Relaxed structures from a DFT study of O on P's site in BP (F-43m)

They can include metastable forms and reference structures, such as a clean host or a free molecule. Learned potentials proposed many of the starting structures, and made any amorphous part.

A periodic cell (B27OP26, net moment 1 μB), relaxed in r2SCAN with forces of up to 0.32 eV/Å left:
54
Lattice="-6.8043 0 6.8043 0 6.8043 6.8043 -6.8043 6.8043 0" pbc="T T T"
B -4.53 2.273 2.264
B -6.804 4.544 2.274
B -9.064 6.803 2.274
P -3.393 3.41 3.385
P -5.691 5.701 3.398
P -7.908 7.916 3.396
B -2.247 2.271 4.51
B -9.069 4.538 4.548
B -4.534 4.556 4.51
B -6.817 6.791 4.575
B -4.518 9.089 4.576
P -5.676 3.411 5.647
P -10.196 7.932 5.646
P -7.946 5.662 5.692
P -3.405 5.676 5.654
P -5.667 7.94 5.676
P -7.93 10.204 5.654
B -4.407 2.398 6.67
B -0.124 6.677 6.67
B -9.054 2.265 6.814
B -6.796 4.523 6.814
B -2.266 4.537 6.786
B -11.343 4.552 6.814
B -9.085 6.811 6.814
B -4.531 6.804 6.812
B -6.804 9.076 6.811
P -7.862 3.329 7.94
P -10.277 5.746 7.94
P -5.664 5.664 7.934
P -7.943 7.943 7.934
P -3.392 7.937 7.934
P -10.205 10.207 7.935
P -5.671 10.215 7.934
P -7.936 12.476 7.935
O -12.473 7.94 8.368
B -9.07 4.538 9.058
B -6.804 6.803 9.068
B -11.522 6.993 9.063
B -13.42 8.885 9.063
B -9.075 9.077 9.078
B -11.336 11.336 9.078
P -7.941 5.665 10.189
P -5.667 7.94 10.191
P -10.231 7.964 10.201
P -12.449 10.179 10.202
P -7.94 10.213 10.196
P -10.199 12.47 10.197
B -6.801 4.52 11.314
B -9.087 6.805 11.314
B -4.532 6.806 11.33
B -6.803 9.074 11.33
P -7.944 7.947 12.451
P -10.193 10.218 12.496
P -12.463 12.469 12.451

A periodic cell (B27OP26, charge +1), relaxed in r2SCAN with forces of up to 0.31 eV/Å left:
54
Lattice="-6.8043 0 6.8043 0 6.8043 6.8043 -6.8043 6.8043 0" pbc="T T T"
B -2.273 2.271 0.001
B -2.271 0.002 2.271
B -4.534 2.269 2.272
B -6.802 4.531 2.272
B -2.268 4.541 2.288
P -3.402 3.403 3.397
P -5.689 5.691 3.377
P -7.923 7.92 3.385
B -2.27 2.286 4.545
B -9.07 4.536 4.535
B -4.521 4.536 4.542
B -0.01 4.546 4.548
B -6.801 6.806 4.545
B -2.26 6.794 4.545
B -4.534 9.072 4.544
P -5.691 3.386 5.682
P -7.937 5.668 5.66
P -3.4 5.673 5.667
P -10.218 7.914 5.681
P -5.667 7.939 5.666
P -7.935 10.209 5.669
B -6.803 4.544 6.806
B -2.263 4.542 6.798
B -9.06 6.802 6.805
B -4.534 6.806 6.809
B -6.801 9.073 6.808
B -4.53 11.332 6.803
B -13.516 6.887 6.891
B -11.393 9.011 6.856
P -7.924 3.39 7.91
P -10.221 5.688 7.909
P -5.669 5.673 7.933
O -12.47 7.906 7.924
P -7.934 7.939 7.932
P -3.401 7.941 7.933
P -5.667 10.206 7.932
P -10.222 10.187 7.954
P -7.91 12.5 7.955
B -11.404 6.864 9.002
B -13.572 9.035 9.035
B -4.535 4.542 9.074
B -6.802 6.806 9.076
B -9.065 9.072 9.075
P -7.933 5.674 10.202
P -5.667 7.939 10.2
P -10.226 7.958 10.179
P -12.452 10.192 10.187
P -7.937 10.207 10.198
P -10.202 12.473 10.197
B -6.805 9.075 11.336
B -11.334 13.606 11.335
P -7.913 7.961 12.494
P -10.201 10.207 12.463
P -12.448 12.496 12.491
